crystal	space group	case	theory	remark	result	observed
IrAsTe	P213	temperature: 300	Boltzmann equation in PET-MAD, on a structure that the potential relaxed and DFT didn't	-	average κL at 300 K (MLIP, BTE) 19.51 W/m·K; κL along the highest-κL direction (BTE, MLIP, 300 K) 19.51 W/m·K; MLIP-BTE phonon thermal conductivity at 300 K, minimised over all directions 19.51 W/m·K; max/min LTC anisotropy at 300 K (MLIP-BTE) 1.00; Tr(κL)/3 of the isotope-pure crystal at 300 K from the phonon Boltzmann equation with an ML interatomic potential 19.95 W/m·K; MLIP-predicted mean relative line width of the phonon modes at 300 K from the Peierls-Boltzmann equation 0.3 %	-
Al2F15Lu3	P2/c, #13	-	r2SCAN	-	clamped-ion dielectric permittivity ε(∞) 1.92; lowest zone-centre optical mode frequency 21 cm^-1; highest phonon frequency at Γ with the non-analytical term correction 700 cm^-1	-
In2Sn17	C2, #5	-	r2SCAN	-	calculated bandgap 0.49 eV	-
AuFeSe2	I-42d, #122	-	r2SCAN	-	magnetic moment 0.00 μB/atom	-
Ba2BiO6Sc	Fm-3m, #225	-	a calculation of effective masses (r²SCAN on HSE06's structure, without spin-orbit coupling)	-	average hole effective mass 2.02 m₀; DOS effective mass of electrons mde 1.15 m₀; minimum directional electron effective mass 0.56 m₀; maximum directional electron effective mass 0.56 m₀; vertical energy gap from the conduction band edge to the next band up 3.07 eV; density of states effective mass of holes mdh 6.75 m₀	-
AsCs3O4	I-42m, #121	-	HSE06	-	calculated smallest direct band-gap energy Eg,dir 4.92 eV	-
B4C4Ta7	Immm, #71	-	r²SCAN+rVV10	-	degree of current spin polarization (negative when minority-spin dominated) 0.0 %; root mean square Fermi velocity 6.08 10⁵ m/s; lowest intraband plasma frequency over all polarization directions 1.87 eV; ρ0λ 20.4 10⁻¹⁶ Ω m²; ρλ along the best axis 14.0 10⁻¹⁶ Ω m²; worst-axis ρλ product 68.1 10⁻¹⁶ Ω m²	-
RhSiY	Pnma, #62	-	r²SCAN, from the optical spectrum	-	Drude plasma frequency 2.98 eV	-
CI2Y2	R-3m, #166	-	r²SCAN+D4	-	calculated bandgap 0.82 eV	-
CuFeMn2Ni	Cmmm, #65	-	r2SCAN	-	maximum on-site magnetic moment 3.63 μB; volume magnetization μ0M 0.00 T; magnitude of the spin polarization at the Fermi level 0.0 %; energy advantage of parallel spin alignment over the best alternative arrangement -69.9 meV per magnetic atom	-
TaMoSe4	R3m	-	r²SCAN+rVV10	-	magnetic moment 0.11 μB/atom	-
AlLiRh2	Fm-3m, #225	-	r2SCAN	-	magnetic moment 0.00 μB/atom	-
BaBiSr	I4/mmm, #139	pair: Ba Sr	PET-MAD, in a cluster expansion on structures that the potential relaxed and DFT didn't	-	order–disorder temperature TOD from a cluster expansion (CE) of ML-potential energies 1300 K; antisite concentration at 1000 K from a cluster expansion fitted to a machine-learned potential 13.1 %; cluster-expansion ordering energy based on a machine-learned interatomic potential 50 meV atom⁻¹	-
fcc Ge	-	-	r2SCAN	-	atomic volume 19.0 Å3/atom	Ge (Fd-3m): volume 22.64 Å³/atom (298 K, diffraction)
Cr3O4	I41/amd, #141	-	r²SCAN+U	the magnetic order is undecided	maximum on-site magnetic moment 3.02 μB; volume magnetization μ0M 0.00 T	-
LiHgO	C2/m	-	r2SCAN	-	calculated Kane energy parameter of the lowest vertical band-to-band transition 1.26 eV	-